DFT results

At the HSE level, tetragonal BaIrPb (space group P4/nmm) shows a N(E) within ~0.2 eV of EF of 0.469 states/eV per atom.
At the GGA-PBEsol level, monoclinic BaCuIn (space group C2/m) shows a N(E) within ~0.2 eV of EF of 0.639 states/eV per atom.
At the WC level, cubic Mn₃Sn (space group Fm-3m) (uniaxial ε_[001] = -4.5%, ε⊥ = 0) (remark: not the ground state; doubtful) shows a N(E) within ~0.2 eV of EF of 0.708 states/eV per atom, a mean Fermi speed of 1.856 10⁵ m/s, a spin polarization near the Fermi level of 93.03 % and a maximum spin magnetic moment on a single atom of 2.880 μ_B. In experiments on unstrained Mn3Sn (P63/mmc), the ordered moment is 2.54 μB (single crystal, for Mn, single-crystal neutron diffraction at 300 K).
According to r2SCAN+rVV10, orthorhombic HgSnS (space group Cmcm) has a N(E) within ~0.2 eV of EF of 0.082 states/eV per atom.
According to DFT-LDA, tetragonal Pt₂Si (space group I4/mmm) (uniaxial ε_[110] = +2%, ε⊥ = 0) has a N(E) within ~0.2 eV of EF of 0.288 states/eV per atom and a mean Fermi speed of 9.391 10⁵ m/s.
According to WC, cubic ZrZn₂ (space group Fd-3m) (at the lattice parameters of ZrCo₂) has a N(E) within ~0.2 eV of EF of 1.022 states/eV per atom.
At the BLYP level, tetragonal Sc₄IrCo (space group P4/mmm) (remark: doubtful) shows a N(E) within ~0.2 eV of EF of 0.905 states/eV per atom.
At the OFR2 level, Cs4PtO4 (space group C2/m) (+1.5% biaxial strain in the (001) plane) shows a N(E) within ~0.2 eV of EF of 1.366 states/eV per atom.